At the HSE06@PBE level, rhombohedral LaAlO3 (space group R-3c) (at 9 GPa) shows a theoretical E$_{gap}$ of 5.58 eV. In the lab, LaAlO3 (rhombohedral perovskite, R-3c) at ambient pressure shows a band gap of 5.5 eV (single crystal, 300 K, VUV optical absorption).
At the HSE06 level, AgInS$_{2}$ (space group #166) (using the NaInS$_{2}$ cell parameters) shows a theoretical E$_{gap}$ of 0.95 eV. In experiments on unstrained AgInS2 (phase not stated), the band gap is 1.9 eV.
At the WC level, cubic BN (-2% equibiaxial strain in (110)) shows a theoretical E$_{gap}$ of 4.13 eV. When unstrained BN (zinc blende, F-43m) is measured, the band gap is 6.2 eV (soft x-ray emission spectroscopy).
At the PBEsol+SOC level, γ''-NbNi$_{3}$ shows a theoretical E$_{gap}$ of 0.00 eV.
At the r2SCANh level, vacancy-ordered double perovskite Rb$_{2}$ZrCl$_{6}$ (using the Rb$_{2}$TiCl$_{6}$ cell parameters) shows a theoretical E$_{gap}$ of 4.72 eV.
At the SCAN level, TaRuNiAl (space group #99) shows a theoretical E$_{gap}$ of 0.00 eV.
At the HSE06@PBE level, CsO (space group P63/mmc) shows a theoretical E$_{gap}$ of 3.60 eV.
At the PBE0 level, zincblende CdTe (at p = 3 GPa) shows a theoretical E$_{gap}$ of 2.39 eV. Experimentally, CdTe (F-43m) at ambient pressure has a band gap of 1.5 eV (single crystal, 300 K, photoacoustic absorption edge).
At the r²SCAN level, TaRhCoAl (space group #99) shows a theoretical E$_{gap}$ of 0.00 eV.
According to HSEsol, CdBeSSe (space group #156) has a theoretical E$_{gap}$ of 2.87 eV.
According to r²SCAN, NbGa3 (space group I4/mmm) (-0.75% biaxial strain in the (001) plane) has a theoretical E$_{gap}$ of 0.00 eV.
At the rev-vdW-DF2 level, L21 TiAu$_{2}$In shows a theoretical E$_{gap}$ of 0.00 eV.